Simulation summary

According to rev-vdW-DF2, Au2CuSn (R3m) has an enthalpy of formation of -0.03 eV atom⁻¹.

At the PET-OMat-S (machine-learned potential) level, GaSc2Zr (No. 47) (remark: without LO-TO splitting) shows an ω_max(Γ) of 217 cm^-1.

At the PBEsol level, In2BiSbO8 (Immm) shows a G_H of 64.68 GPa, a VRH Young's modulus of 170.9 GPa, a Poisson's ratio (Voigt–Reuss–Hill average) of 0.321, an isotropic aggregate V_P of 5.765 km s⁻¹, a transverse elastic wave velocity in the polycrystal of 2.958 km s⁻¹ and a Θ_D (elastic) of 420.8 K.

At the r2SCAN level, Ta2O5 (ditantalum pentoxide) (No. 59) (+1.5% biaxial strain in the (001) plane) shows a one-third of the trace of the high-frequency dielectric tensor of 4.903 and a zero-frequency electronic refractive index (directional average) of 2.214. In the lab, unstrained Ta2O5 (phase not stated) shows an electronic permittivity of 4.84 (refractive index squared) and a refractive index of 2.28 (at 400 nm).

According to PET-OMAD-S (machine-learned potential), KLiGa2S4 (I-4) has an enthalpy of formation of -0.97 eV atom⁻¹.

According to PET-OMAD-S+D3(BJ) (machine-learned potential), Cl3Cs2Tl (No. 71) (+0.75% biaxial strain in the (001) plane) has a total energy per atom referenced to zero strain of 0.359 meV per atom and an average of the two in-plane principal stresses (tension taken as positive) of 0.214 GPa.

At the HSE06 level, SiV (No. 198) (on the lattice of WSi) shows a DOS near E_F (about ±0.2 eV) of 0.351 states/eV per atom.

At the LDA level, chalcopyrite MgSiAs2 (I-42d) shows a calculated direct band gap of 1.114 eV. Experimentally, MgSiAs2 (I-42d) has a band gap of 1.83 eV.

At the PBEsol level, Mn4GaAl (Cmmm) (-1.2% biaxial strain in the (001) plane) shows a V/N of 11.1 Å³/atom.

According to r2SCAN+D3(BJ), ZrPtS3Te (P3m1) (-0.5% biaxial strain in the (0001) plane) (remark: without LO-TO splitting) has an ω_max(Γ) of 334 cm^-1.

According to PBEsol+SOC, AuBiSn (No. 216) (remark: without LO-TO splitting) has an ω_max(Γ) of 93 cm^-1.

At the r2SCAN level, ordered Ga0.25Al0.75As (No. 164) (remark: without LO-TO splitting) shows an ω_max(Γ) of 367 cm^-1.

According to HSE06, B20 AlPt (No. 198) (+1.6% biaxial strain in the (111) plane) has a DOS near E_F (about ±0.2 eV) of 0.159 states/eV per atom, a total energy per atom referenced to zero strain of 7.265 meV per atom and an average of the two in-plane principal stresses (tension taken as positive) of 4.984 GPa.

According to HSE06, AuCuF6 (No. 148) (+3% shear strain between [0001] and [11-20]) (remark: doubtful) has a calculated direct band gap of 0.757 eV.

At the PBEsol level, Rh (P63/mmc) (remark: doubtful) shows a DOS near E_F (about ±0.2 eV) of 1.442 states/eV per atom.

According to PBEsol, Hg4Ag3 (I4/mmm) (remark: without LO-TO splitting) has an ω_max(Γ) of 144 cm^-1.

At the SevenNet-0 (machine-learned potential) level, ThNF (thorium nitride fluoride) (No. 166) (+1.5% biaxial strain in the (0001) plane) (remark: without LO-TO splitting) shows an ω_max(Γ) of 547 cm^-1.

At the DD-r2SCANH level, I4RbSTa (No. 5) shows a calculated E_gap of 2.71 eV.

According to SevenNet-0 (machine-learned potential), CuNb3Ru4 (No. 139) has a K_0 of 208 GPa.

At the HSE06 level, Ag2CdS4Zr (No. 82) shows a calculated E_gap of 2.64 eV.

According to CAM-B3LYP+SOC, GaIn3P3Sb (No. 6) has a V/N of 26.4 Å³/atom.

At the rMS-RPBEl level, AgLaOSe (No. 129) shows an electron effective mass of 0.27 m0.

According to r2SCAN+rVV10, WO2F2 (tungsten dioxydifluoride) (No. 26) has an a-axis length of 6.452 Å, a b-axis lattice constant of 3.878 Å, a unit-cell parameter c of 7.668 Å, a density of 4.394 g/cm^3 and a ⟨d_NN⟩ of 1.792 Å.

According to PBEsol, MoSi2Ta2 (No. 127) has a C33 of 308.6 GPa, a C44 of 160.9 GPa, a Poisson's ratio (Voigt–Reuss–Hill average) of 0.264, an isotropic aggregate V_P of 5.949 km s⁻¹, a transverse elastic wave velocity in the polycrystal of 3.369 km s⁻¹ and a Θ_D (elastic) of 452.1 K.